Computed values

Within r2SCAN+rVV10, HfTaTe8Zr2 (space group C2/m, No. 12) is found to have a V/N of 29.9 Å3/atom. Se8VW3 (space group P-6m2, No. 187) (+0.8% biaxial strain in the (10-10) plane) was studied in rev-vdW-DF2, where its V/N equals 20.9 Å3/atom. Within PBEsol, antiperovskite Ba3OSn (space group Pm-3m, No. 221) (+3.6% biaxial strain in the (110) plane) is found to have a V/N of 33.0 Å3/atom. When unstrained Ba3OSn (Pm-3m) is measured, the volume is 32.34 Å³/atom (diffraction). Within HSE06, CdHgTe4Zn2 (space group Pm, No. 6) (Pm order with 46% unlike pairs) is found to have a V/N of 32.0 Å3/atom. C2HfN5Nb6 (space group Imm2, No. 44) was studied in r2SCAN, where its average DOS within approximately ±0.4 eV of the Fermi level equals 0.403 states/eV per atom. Ag4CeIn2Y (space group P4/mmm, No. 123) was studied in r2SCAN (remark: doubtful), where its average DOS within approximately ±0.2 eV of the Fermi level equals 0.815 states/eV per atom and its largest on-site spin moment equals 0.867 μB. Within N12, H6NaO6P (space group P212121, No. 19) (at 7.5 GPa) is found to have a theoretical energy gap of 6.40 eV. Nb2SbO7F (space group Cmmm) (+1.5% biaxial strain in the (001) plane) was studied in HSE06, where its m_e* equals 0.32 m_e. Ni3Pu (space group Pm-3m, No. 221) was studied in LDA (VWN), where its mean Fermi velocity ⟨v_F⟩ equals 0.933 10⁵ m/s. LiP2Pd2Sm (space group P-3m1, No. 164) (+2.4% uniaxial strain along [1-100], other dimensions held) was studied in CHGNet 0.3.0 (machine-learned potential), where its strain energy per atom equals 4.522 meV/atom and its tension-positive uniaxial stress equals 3.561 GPa. Within BEEF-vdW, In2Ga3P4Sb (space group R3m) (-3% uniaxial strain along [11-20]) is found to have a strain energy per atom of 6.164 meV/atom and a tension-positive uniaxial stress of -2.753 GPa. Within r2SCAN, BiLiO6Si2 (space group R3, No. 146) is found to have a m_e* of 0.33 m_e.